Simulation summary

According to DFT (PBEsol), the (001) surface of Pt4In (Imma) (13.9 Å film) has a surface energy per unit area of 1.89 J/m^2.

At the DFT (PBEsol) level, the (110) face of cubic InPdPtY (F-43m) (thickness t = 7.1 Å) shows a density of states within about 0.2 eV of the Fermi energy of 0.592 states/eV per atom.

According to hybrid DFT (HSE06), Cu3InSe4 (I-42m) (remark: doubtful: it includes the strain energy of another functional's geometry) has a formation energy per atom of -0.33 eV/atom.

In experiments on In2Ba2O5 (Ima2), the optical gap is 2.94 eV (at an unstated temperature, by diffuse reflectance spectroscopy, on a polycrystal). At the hybrid DFT (HSE06) level, P_O (site 2 of 3) in orthorhombic In₂Ba₂O₅ (Ima2) (site fraction 1/20) shows a theoretical largest gap near EF of 1.470 eV, a theoretical E_LUMO − E_HOMO of 1.470 eV, a total magnetic moment per cell of 1 μB and a largest atomic spin magnetic moment of 0.487 μB.

At the HISS level, a nanosheet of monoclinic SnHf₂S₅Se (Cm) (2L) shows a theoretical band gap of 1.84 eV.

At the BEEF-vdW level, orthorhombic RhCo₄Ru₃ (Pmm2) (remark: doubtful: it includes the strain energy of another functional's geometry) shows a formation energy per atom of 0.10 eV/atom.

According to DFT (r2SCAN), neutral V_Si in trigonal Al₃FeZr₃Si₂ (P31m) (periodic cell with 27 atoms) has an average nearest-neighbor outward relaxation at the defect site of -0.033 Å and a largest atomic shift in the host crystal of 0.056 Å.

At the DFT (r2SCAN) level, the (001) face of monoclinic HfIn₂Cl₂Br₄ (C2/m) (thickness t = 6.0 Å) shows an electron affinity (EA) of 3.63 eV.